## cubic SnTiO3
PBE results
calculated band-gap energy: 1.14 eV
experiment: SnTiO3 (R-3): band gap 1.82 eV (powder, diffuse reflectance)

## FeSi-type RuGe, -2% biaxial strain parallel to (111)
HSE06 results
remark: doubtful: the step to a band edge, which was taken from another method's bands, may not hold here
calculated band-gap energy: 0.50 eV
experiment: unstrained RuGe (B20 cubic, P213): band gap 0.15 eV (ceramic, electrical resistivity)

## SnCSe4 (space group C2/m)
r2SCAN results
calculated band-gap energy: 0.00 eV

## AlBN2 (space group Cm), uniaxially strained by +4.5% along [010]
HSE06@PBE results
calculated band-gap energy: 3.96 eV

## ZrPt2Se6 (space group P-3m1)
vdW-DF results
calculated band-gap energy: 0.00 eV

## La2NiSnO6 (space group P21/c), +1% biaxial strain parallel to (001)
PBE results
calculated band-gap energy: 1.19 eV

## bcc Ta
PW91 results
calculated band-gap energy: 0.00 eV
experiment: band gap 0 eV (a metal, no gap)

## Ba2SrTi3O9 (space group P4/mmm), uniaxial strain ∥ [001]: +1%, transverse dimensions constant
HSE06 results
calculated band-gap energy: 3.10 eV

## ordered RuBr1.5I1.5 (space group Amm2), +1.6% equibiaxial strain in (100), other strain components zero
PBE+D3(BJ) results
calculated band-gap energy: 0.00 eV

## Na2SrGeS4 (space group I-42m), uniaxially strained by +1.5% along [001]
r²SCAN+D3(BJ) results
calculated band-gap energy: 2.90 eV
experiment: unstrained Na2SrGeS4 (trigonal): band gap 3.8 eV

## Na2GeO3 (space group Cmc21), pressure: 10 GPa
r2SCAN results
calculated band-gap energy: 4.18 eV

## Sn6PbSi3 (space group Cm), -4.5% uniaxial strain along [100], other dimensions held
r2SCAN results
calculated band-gap energy: 0.00 eV

## ZrSi3C4 (space group P3m1)
r2SCAN results
calculated band-gap energy: 0.77 eV

## MgSnO3 (space group R32), uniaxially strained by +2.4% along [11-20]
HSE06@PBE results
calculated band-gap energy: 3.81 eV
experiment: MgSnO3 (phase not stated): optical gap 3.38 eV (film, direct allowed, spray-deposited from 1:1 Mg:Sn solution, annealed at 500 C, Tauc plot)

## TaVO5 (space group Pmc21), using the TaNbO5 cell parameters
LAK results
calculated band-gap energy: 1.60 eV

## zinc-blende BN
HSE06 results
calculated band-gap energy: 5.94 eV
experiment: band gap 6.0 eV (cubic)

## Ti3IrSi4 (space group Pm), -3% uniaxial strain along [001], other dimensions held
PBEsol results
calculated band-gap energy: 0.00 eV

## ordered In0.5Sc0.5N (space group R3m), using the InGaN2 cell parameters
PBEsol results
calculated band-gap energy: 1.57 eV

## ordered GaTe0.5Se0.25S0.25 (space group P3m1)
HSE06@PBE results
calculated band-gap energy: 0.47 eV

## MgCdO2 (space group P4/nmm)
GW (G0W0 from PBEsol) results
calculated band-gap energy: 1.60 eV

## BiSb3Se2Te4 (space group Imm2), at 1.5 GPa
r2SCAN results
calculated band-gap energy: 0.00 eV

## SrSn3O4 (space group Cm), using the CdSn3O4 cell parameters
rev-vdW-DF2 results
calculated band-gap energy: 0.78 eV

## Bi2FeScO6 (space group P4/mmm)
HSE06 results
calculated band-gap energy: 0.00 eV

## CdSnGe2O7 (space group C2), -2% uniaxial strain along [100]
r2SCAN results
calculated band-gap energy: 2.57 eV